Simulation summary

[PBE+D3(BJ)] Mg2ZnO3 (C2/m), (010) surface, 13.6 Å film: electron affinity = 3.75 eV
[DFT-PBEsol] rocksalt rubidium chloride (001), 9.8 Å thick: electron affinity = 1.25 eV [observed: RbCl (Fm-3m): electron affinity 0.5 eV (film, photoelectric yield with synchrotron radiation)]